First-principles data

Measurements on unstrained Fe0.25Co0.25Ni0.25Pd0.25 (alloy, Fm-3m) find a saturation moment per atom of 1.458 μB (50 K, isothermal magnetization curve). At the WC level, CoFeNiPd [P2/m, monoclinic] ((001) in-plane biaxial strain of -0.5%) shows a net spin moment of 1.38 μB per atom.
According to PET-OMAD-S (machine-learned potential), Ba₂MoO₆Sr [Fm3̄m, cubic] has a lowest optical phonon frequency at Γ (imaginary shown as negative) of -145.3 1/cm.